DFT results

At the GGA-PBEsol level, In2PAs in P3m1 (remark: doubtful: the gap is so narrow that the bands may be crossed or inverted) shows a calculated smallest valence-to-conduction band gap at the same k-point of 0.062 eV.
At the r2SCAN meta-GGA level, NiHgC2O6 in R-3 shows a magnetic moment of 0.20 Bohr magnetons per atom.
At the SevenNet-l3i5 (machine-learned potential) level, orthorhombic TiNiSi in Pnma (-1.5% biaxial strain in the (010) plane) shows a total energy per atom referenced to zero strain of 3.517 meV atom⁻¹ and a mean in-plane stress (negative in compression) of -2.929 GPa.
According to r2SCAN meta-GGA, Pd6TiGe3Si3 in P-6m2 (remark: doubtful: it includes the strain energy of another functional's geometry) has an E_f of -0.28 eV/atom.
According to PET-MAD-S 1.6 (machine-learned potential), Ge3SSeTe in P3m1 (remark: doubtful: it relaxed to a cell whose proportions differ from the given one's by over 8%) has a mean atomic volume of 24.2 Å^3/atom.
At the SevenNet-0 (machine-learned potential) level, AlIn5N3As3 in Cm shows a softest optical mode frequency at q = 0 (negative if unstable) of 29.75 cm^-1.
At the PBEsol+D3(BJ) level, SrMg2P2 in P-3m1 (on the lattice of SrMg2As2) shows an electron effective mass of 0.39 m_0.
At the GGA-PBE level, SiC in Pmm2 (+4.5% equibiaxial strain in (100)) shows a mean density of states in a window of roughly ±0.4 eV centred on E_F of 0.180 states/eV per atom.
At the GGA-PBE level, Ni7Pt2Fe2Mn in Pmmm (-1% uniaxial strain parallel to [001]) shows a calculated electronic band gap of 0.00 eV.
According to GGA-PBEsol, a sheet of Ge2SbAlS5 (ε_biax = -1.6% in plane) has a calculated electronic band gap of 0.29 eV.
According to GFN1-xTB (tight binding), In3P2As in C222 has a mean atomic volume of 27.0 Å^3/atom.
At the SevenNet-0 (machine-learned potential) level, AlNi4Y in P-6m2 shows a bulk elastic modulus of 136 GPa.
According to PET-OMAD-S (machine-learned potential), In6P5As in C222 has an E_f of -0.20 eV/atom.
At the r2SCAN+rVV10 level, GaAlSb2 in Cm (+2% biaxial strain in the (001) plane) shows a calculated electronic band gap of 0.00 eV.
According to GFN1-xTB (tight binding), SnSi5 in P3m1 (-0.5% equibiaxial strain in (0001)) has a total energy per atom referenced to zero strain of 0.592 meV atom⁻¹ and a mean in-plane stress (negative in compression) of -0.784 GPa.
According to PET-OMAD-S (machine-learned potential), SrCaSbI in Pmmm has a bulk elastic modulus of 32 GPa.
According to GGA-PBEsol, Ti2LaLiO6 in I-42m has a softest optical mode frequency at q = 0 (negative if unstable) of -165.8 cm^-1, an average high-frequency dielectric constant of 6.693, an orientationally averaged refractive index in the long-wavelength limit of 2.587 and a signed birefringence (n_ε − n_ω) of 0.028.
At the rigid-ion Morse (force field) level, Ti2SrCaO6 in Amm2 (-3% equibiaxial strain in (001)) (remark: doubtful) shows a mean atomic volume of 11.3 Å^3/atom.
At the HSE06 hybrid DFT level, Al2NP in P-6m2 shows a calculated smallest valence-to-conduction band gap at the same k-point of 2.189 eV.
At the GGA-PBEsol level, Pb2Fe3La in P6/mmm (under 3 GPa) shows an a-axis lattice constant of 5.596 Å, a cell parameter along the c axis of 4.246 Å, a mass per unit volume of 10.40 g/cc, an average nearest-neighbor distance of 2.761 Å and an average distance from the Fe site to its 8 nearest neighbors of 2.733 Å.
According to SevenNet-0 (machine-learned potential), NbO2F in Amm2 has an E_f of -2.66 eV/atom.
According to PBE+D3(BJ), MoReS4 in P-6m2 has an E_f of -0.68 eV/atom.
At the PET-MAD-S 1.6 (machine-learned potential) level, Si2GeSb4 in P21/m shows a softest optical mode frequency at q = 0 (negative if unstable) of -41.03 cm^-1.
At the PET-MAD-S 1.6 (machine-learned potential) level, Cd2SeTe in P-4m2 shows a mean atomic volume of 32.0 Å^3/atom.
At the RPBE level, Bi2MoWCl2 in P-6m2 shows a mean density of states in a window of roughly ±0.2 eV centred on E_F of 0.960 states/eV per atom, an electron spin polarization in an energy window around E_F of 24.91 % and a highest spin magnetic moment among all atomic sites of 1.014 μB.
According to PW91, Cr2Hf4CN in P-3m1 has a mean density of states in a window of roughly ±0.2 eV centred on E_F of 0.638 states/eV per atom, an electron spin polarization in an energy window around E_F of 0.11 % and a highest spin magnetic moment among all atomic sites of 2.383 μB.
According to DFT-LDA, Cd3SeTe2 in P3m1 (-2.4% uniaxial strain along [0001]) has a softest optical mode frequency at q = 0 (negative if unstable) of 28.25 cm^-1.
At the DFT-LDA level, FeMnMo4B4 in P4/m (remark: doubtful: it includes the strain energy of another functional's geometry) shows an E_f of -0.52 eV/atom.
At the GGA-PBEsol level, C14 Laves phase Fe2Nb in P63/mmc (-4.5% equibiaxial strain in (0001)) (remark: doubtful) shows a (0001) out-of-plane strain of 3.965 %.
In the lab, SnPbO3 (Fd-3m) shows a volume of 15.39 Å³/atom (diffraction). At the GGA-PBE level, cubic perovskite SnPbO3 shows a mean atomic volume of 14.0 Å^3/atom.
Measurements on AgSc (Pm-3m) find a = 3.412 Å (diffraction). At the GGA-PBEsol level, B2 AgSc in Pm-3m shows a mass per unit volume of 6.572 g/cc, an average nearest-neighbor distance of 2.927 Å, an a-axis lattice constant of 3.380 Å and an average distance from the Sc site to its 8 nearest neighbors of 2.927 Å.
At the PET-OMAD-S (machine-learned potential) level, B2 RhY in Pm-3m (-2.25% uniaxial strain parallel to [001]) (remark: without LO-TO splitting) shows a highest optical phonon frequency at Γ of 150 cm^-1.